DFT results

We ran r2SCAN+rVV10 on LuSeF in Pnma, No. 62 and found that its net moment is 0.00 μB per atom.

When K$_{2}$LiCu$_{3}$S$_{4}$ in C222, No. 21 is calculated with DFT (r2SCAN), the energy above competing phases is 10 meV/atom.

We ran DFT (r2SCAN) on cubic Laves phase GdAl$_{2}$ and found that its volume is 20.4 Å³ per atom.

When CsRbCl2 in Fm-3m is calculated with DD-r2SCANH with spin-orbit coupling, the theoretical band gap is 8.56 eV.

Experimentally, GdBO3 (P63/mmc) has a volume of 12.60 Å³/atom (diffraction). When gadolinium orthoborate (GdBO$_{3}$) in Pnma, No. 62 is calculated with DFT (r2SCAN), the volume is 11.1 Å³ per atom.

We ran r2SCAN+rVV10 on Rb2NaAu3As2 in R3m and found that its density is 7.26 g/cm³, its energy above competing phases is 20 meV/atom and its cohesive energy is 3.04 eV/atom.

We ran r2SCANh on Ba$_{3}$Hf$_{2}$GeO$_{9}$ in P6$_{3}$/mmc, No. 194 and found that its theoretical band gap is 5.13 eV.

Experiment gives LiBF4 (P3121) a volume of 12.67 Å³/atom (200 K, diffraction). When lithium fluoroborate (LiBF$_{4}$) in Cmcm, No. 63 is calculated with PBE0, the volume is 11.2 Å³ per atom.